AuCuClI (Pmm2, no. 25) by PBE+D3 -> calculated energy gap 0.20 eV
Zn$_{2}$MgO$_{3}$ (P3m1, no. 156), +1.5% equibiaxial strain in (0001), other strain components zero by PET-OMat-S (machine-learned potential) -> ΔE vs. the undeformed cell 4.908 meV per atom, average of the two in-plane principal stresses (tension taken as positive) 4.132 GPa
ZnMgO$_{2}$ (Pmc2$_{1}$, no. 26), uniaxial strain ε = +1% along [100] by PET-MAD-S 1.6 (machine-learned potential) -> average volume per atom 11.8 Å^3/atom
gamma-CuTi-type AgTi, biaxial ε$_{∥}$ = +1.6%, (110) plane by DFT-PBE -> density of states N(E) averaged over approximately E$_{F}$ ± 0.2 eV 0.519 states/eV per atom, mean Fermi velocity ⟨v$_{F}$⟩ 3.264 10⁵ m/s, ΔE vs. the undeformed cell 2.473 meV per atom, average of the two in-plane principal stresses (tension taken as positive) 1.272 GPa
Al$_{3}$Sc$_{5}$N$_{8}$ (R-3m, no. 166) by DFT-r2SCAN -> hole effective mass (harmonic mean over directions) 0.449 m0
NbHfCSi (R3m, no. 160) by DFT-PBE -> density of states N(E) averaged over approximately E$_{F}$ ± 0.2 eV 0.644 states/eV per atom, mean Fermi velocity ⟨v$_{F}$⟩ 3.777 10⁵ m/s
orthorhombic SnPd, biaxial ε$_{∥}$ = +0.5%, (010) plane by LAK -> density of states N(E) averaged over approximately E$_{F}$ ± 0.2 eV 0.219 states/eV per atom
Sr$_{3}$SSe$_{2}$ (P-6m2, no. 187) by DFT-PBE (remark: without LO-TO splitting) -> top zone-centre optical mode 256 cm-1
Cs2CuAlCl6 (P4/mmm) by DFT-PBE -> average volume per atom 27.7 Å^3/atom
AgSbCl$_{4}$ (C2/m, no. 12), biaxial ε$_{∥}$ = +2%, (100) plane by PBE0 -> calculated energy gap 3.49 eV
HfN (hafnium nitride) (F-43m, no. 216) by RPBE -> density of states N(E) averaged over approximately E$_{F}$ ± 0.2 eV 0.323 states/eV per atom, mean Fermi velocity ⟨v$_{F}$⟩ 7.397 10⁵ m/s, modulus of rigidity (Hill average) 83.83 GPa, E$_{Hill}$ 219.3 GPa, energy difference ΔE vs. the rock salt (B1) structure 223.3 meV per atom, ν$_{VRH}$ 0.308 [measured: HfN (Fm-3m): Poisson's ratio = 0.28 (sound velocity); HfN (cubic, Fm-3m): shear modulus = 202 GPa; HfN (rock salt, Fm-3m): Young's modulus = 411 GPa]
CuScOTe (Pmm2, no. 25), +3% equibiaxial strain in (001), other strain components zero by DFT-PBEsol -> avg. NN distance r$_{NN}$ 2.227 Å, shortest Te–neighbor distance in the first coordination shell 2.567 Å, longest Te bond length in the first coordination shell 2.567 Å
GaScN$_{2}$ (R-3m, no. 166) by MACE-MPA-0 (machine-learned potential) -> average volume per atom 10.5 Å^3/atom
Al$_{2}$SeS, nanosheet by revPBE -> electron affinity 3.65 eV
NiSi$_{2}$ (nickel disilicide) (Fm-3m, no. 225) by rSCAN -> density of states N(E) averaged over approximately E$_{F}$ ± 0.2 eV 0.273 states/eV per atom, mean Fermi velocity ⟨v$_{F}$⟩ 6.787 10⁵ m/s
MnCrNaO$_{4}$ (Pnma, no. 62) by PBE+U -> average volume per atom 10.3 Å^3/atom
IrPtSi$_{2}$ (P2$_{1}$/m, no. 11) by SevenNet-l3i5 (machine-learned potential) -> modulus of rigidity (Hill average) 34.24 GPa, E$_{Hill}$ 96.52 GPa
HfGe$_{2}$SiO$_{8}$ (Pmm2, no. 25) by PBE+D3(BJ) (remark: doubtful) -> hole effective mass (harmonic mean over directions) 2.931 m0
Al$_{3}$Cu (P4/mmm, no. 123) by DFT-PBE -> average volume per atom 15.1 Å^3/atom
InGa3AlP5 (R3m), +0.75% biaxial strain in the (0001) plane by DFT-PBEsol -> electron effective mass m* 0.16 m0
ZnCdO$_{2}$ (P-4m2, no. 115), +2.4% equibiaxial strain in (001), other strain components zero by DFT-PBEsol -> lowest ω$_{opt}$(Γ) (< 0 if imaginary) 101.4 cm-1
monoclinic KO$_{3}$Cl (P2$_{1}$/m, no. 11) by RPBE -> static k value 6.8 [measured: static permittivity = 5.1 (293 K)]
Fe$_{4}$O$_{3}$S$_{3}$ (R32, no. 155), under an applied pressure of 5 GPa by TPSS (remark: not the ground state) -> total magnetic moment per atom 0.40 μ_B/atom
Mn2CoB2O6 (Pnnm) by PBE+U -> total magnetic moment per atom 0.00 μ_B/atom